Within GGA-PBE, Co3Fe3P4 [Pmm2] is found to have a magnetization M of 0.43 Bohr magnetons per atom. a Mo1 Ni1 Si1(110) slab [F-43m, #216] (4.0 Å thin film) was studied in GGA-PBE, where its magnetization M equals 0.00 Bohr magnetons per atom. Co3 Fe3 Ni3 Pd2 Pt1 [Pm, #6] was studied in GGA-PBEsol, where its magnetization M equals 1.32 Bohr magnetons per atom. B2 Co2 Fe1 Ni1 [Fmm2, #42] was studied in optB86b-vdW, where its magnetization M equals 0.63 Bohr magnetons per atom. Within GGA-PBEsol, L10 NiFe is found to have a magnetization M of 1.60 Bohr magnetons per atom. As measured, Fe0.5Ni0.5 (alloy, Fm-3m) has a saturation moment per atom of 1.65 μB (magnetisation). Within GGA-PBE, the (311) facet of Ni (nickel) (8.3 Å thin film) is found to have a magnetization M of 0.67 Bohr magnetons per atom. A (110) slab of Co1 Cr1 (~9 Å slab cut parallel to {100} of the cubic parent structure, with Mn occupying the outermost Cr sites) was studied in GGA-PBE (remark: doubtful), where its magnetization M equals 0.59 Bohr magnetons per atom. Within LDA (VWN), Ru2FePb [Fm-3m] is found to have a magnetization M of 1.03 Bohr magnetons per atom. Within GGA-PBE, the (11-20) facet of VSe (vanadium(II) selenide) [P63/mmc, #194] (5.5 Å thin film) (remark: not the ground state) is found to have a magnetization M of 0.32 Bohr magnetons per atom. Within DFT-LDA, Ru2CoCuAl2 [P2/m] is found to have a magnetization M of 0.22 Bohr magnetons per atom. a Hf1 O4 V1(010) slab [Cmmm, #65] (13.2 Å thin film) was studied in r²SCAN, where its magnetization M equals 0.17 Bohr magnetons per atom. Within r²SCAN, a B2 iron monoaluminide(110) slab (8.2 Å thin film) is found to have a magnetization M of 1.10 Bohr magnetons per atom.